DFT results

rev-vdW-DF2 predicts that AsBN2 (R3m) has a ρ of 3.849 g/cc, a mean distance to the closest neighbouring atom of 1.713 Å, an a of 2.696 Å, a length of lattice vector c of 23.39 Å and an average As-site bond length (3 nearest neighbors) of 1.869 Å. PBEsol+SOC predicts that zinc-blende BiGa (uniaxial strain ε = +0.5% along [110]) has a V/N of 32.3 Å³/atom. WC gives TaNbP2 (Imm2) (+1% biaxial strain in the (100) plane) a calculated band gap of 0.00 eV. DFT (PBE) gives ZnSiN2 (P3m1) (remark: doubtful) a low-frequency dielectric constant of 11.1. DFT (PBEsol) predicts that AlYO<sub>3</sub> (Imma) (ε<sub>biax</sub> = -2% in the (001) plane) has a V/N of 9.8 Å³/atom. In the lab, unstrained AlYO3 (P63/mmc) shows a volume of 12.34 Å³/atom (diffraction). WC gives an isolated sheet of Ga<sub>2</sub>In<sub>2</sub>Se<sub>3</sub>Te (in-plane ε<sub>xx</sub> = ε<sub>yy</sub> = +1.5%) a calculated E<sub>g</sub> (direct) of 1.194 eV. PET-MAD-S 1.6 (machine-learned potential) predicts that SnSi<sub>5</sub>Ge<sub>6</sub> (C2) (ε<sub>biax</sub> = -2% in the (010) plane) (remark: without LO-TO splitting) has a highest Γ-point phonon frequency of 413 cm⁻¹. DFT (PBEsol) predicts that purple plague (Al<sub>2</sub>Au) (at the lattice parameters of AuGa<sub>2</sub>) has an elastic modulus C<sub>44</sub> of 50.17 GPa, a direction-averaged Drude plasma frequency of 7.528 eV, a directionally averaged resistivity–mean free path product of 10.43 10⁻¹⁶ Ω m², a ν<sub>H</sub> of 0.313, a polycrystalline longitudinal sound velocity of 4.444 km s⁻¹ and a transverse sound velocity v<sub>t</sub> of the polycrystalline aggregate of 2.319 km s⁻¹. PET-OMat-S (machine-learned potential) gives ZnTe (F-43m) (ε<sub>biax</sub> = +1% in the (110) plane) a V/N of 29.9 Å³/atom. Measurements on unstrained ZnTe (F-43m) find a volume of 28.08 Å³/atom (diffraction). MACE-MPA-0 (machine-learned potential) predicts that InPt<sub>4</sub>La (F-43m) (ε<sub>biax</sub> = +0.5% in the (001) plane) has an E<sub>strained</sub> − E<sub>unstrained</sub> of 0.480 meV per atom and a mean in-plane normal stress in the tension-positive convention of 0.785 GPa. rev-vdW-DF2 gives GeBi2Sb2S7 (P-3m1) a directional harmonic mean hole mass ⟨1/m<sub>h</sub>*⟩⁻¹ of 0.365 m0. PET-OMat-S (machine-learned potential) gives WTa (Cmmm) (ε<sub>biax</sub> = -1.2% in the (001) plane) a V/N of 16.9 Å³/atom. DFT (LDA) predicts that an isolated sheet of SnHfSe<sub>4</sub> has a workfunction of 6.01 eV. DFT (r2SCAN) gives ordered Hg<sub>0.5</sub>Zn<sub>0.5</sub>S (P6<sub>3</sub>mc) (uniaxial strain ε = +1.6% along [11-20]) (remark: without LO-TO splitting) a highest Γ-point phonon frequency of 331 cm⁻¹. AM05 gives Al2PSb (R3m) a V/N of 24.7 Å³/atom. LDA+U predicts that NbTa<sub>3</sub>N<sub>4</sub>O<sub>4</sub> (Cm) has a V/N of 13.1 Å³/atom. SevenNet-0 (machine-learned potential) gives AlAu (R-3m) a formation enthalpy of -0.36 eV atom⁻¹. Experimentally, AlAu (β) has a formation enthalpy of -77.4 kJ/mol. DFT (PBE) gives GaScYN<sub>3</sub> (P3m1) (ε<sub>biax</sub> = -1.2% in the (0001) plane) a calculated E<sub>g</sub> (direct) of 1.724 eV. PBE+D3(BJ) gives WMoS3Te (P3m1) (-3% biaxial strain in the (0001) plane) an a of 3.135 Å, a length of lattice vector c of 12.58 Å, a ρ of 7.808 g/cc, a mean distance to the closest neighbouring atom of 2.444 Å, a shortest bond length from Te to its first coordination sphere of 2.699 Å and a distance from Te to its farthest first-shell neighbor of 2.699 Å. DFT (PBEsol) gives MoRe6Co (P-6m2) (+3% biaxial strain in the (11-20) plane) an a of 5.539 Å, a length of lattice vector c of 4.533 Å, a ρ of 18.04 g/cc, a mean distance to the closest neighbouring atom of 2.635 Å, a shortest bond length from Mo to its first coordination sphere of 2.658 Å and a distance from Mo to its farthest first-shell neighbor of 2.784 Å. optB88-vdW predicts that NiPt<sub>2</sub>Co<sub>6</sub>Fe<sub>5</sub> (P4mm) (remark: doubtful: it includes the strain energy of another functional's geometry) has a formation enthalpy of -0.03 eV atom⁻¹. DFT (PBE) predicts that LaYAl2O6 (R32) has a lowest q = 0 optical phonon frequency ν<sub>opt</sub> (minus sign if imaginary) of -83.99 cm⁻¹. DFT (PBE) gives a sheet of Sb2Se2Te (+4.5% biaxial strain in its plane) (remark: without LO-TO splitting) a highest Γ-point phonon frequency of 170 cm⁻¹. HSE06@PBE gives a sheet of PbAsSe a calculated band gap of 1.32 eV. hybrid DFT (HSE06) gives Mo<sub>2</sub>SSe<sub>2</sub>Te (P3m1) a calculated band gap of 1.01 eV. DFT (PBE) gives SnSi<sub>2</sub>C<sub>3</sub> (P3m1) (-3% biaxial (0001) strain at constant perpendicular cell length) a lowest q = 0 optical phonon frequency ν<sub>opt</sub> (minus sign if imaginary) of 117.5 cm⁻¹. r2SCAN+D3(BJ) gives orthorhombic AgF<sub>2</sub> (ε<sub>biax</sub> = +3% in the (001) plane) a V/N of 13.9 Å³/atom. As measured, unstrained AgF2 (Pbca) has a volume of 13.80 Å³/atom (diffraction). PET-OMAD-S (machine-learned potential) predicts that SnSi<sub>3</sub>C<sub>2</sub>Ge<sub>2</sub> (Pmm2) (remark: doubtful: it relaxed to a cell whose proportions differ from the given one's by over 8%; without LO-TO splitting) has a highest Γ-point phonon frequency of 669 cm⁻¹. HSE06@PBE gives an isolated sheet of BiSbTe<sub>3</sub> (in-plane ε<sub>xx</sub> = ε<sub>yy</sub> = +1.5%) a calculated band gap of 1.08 eV. DFT (PBEsol) predicts that SnSi7 (P-4m2) (on the lattice of GeSi7) (remark: doubtful: the gap is so narrow that the bands may be crossed or inverted) has a calculated E<sub>g</sub> (direct) of 0.149 eV. SevenNet-l3i5 (machine-learned potential) predicts that Ti<sub>2</sub>ScKO<sub>6</sub> (Amm2) has a V/N of 12.4 Å³/atom. PET-OMat-S+D3(BJ) (machine-learned potential) predicts that Bi<sub>2</sub>Sb<sub>2</sub>S<sub>3</sub>Se<sub>3</sub> (R3m) (uniaxial strain ε = +1.5% along [1-100]) has an E<sub>strained</sub> − E<sub>unstrained</sub> of 0.768 meV per atom and a uniaxial stress (tension positive) of 0.676 GPa.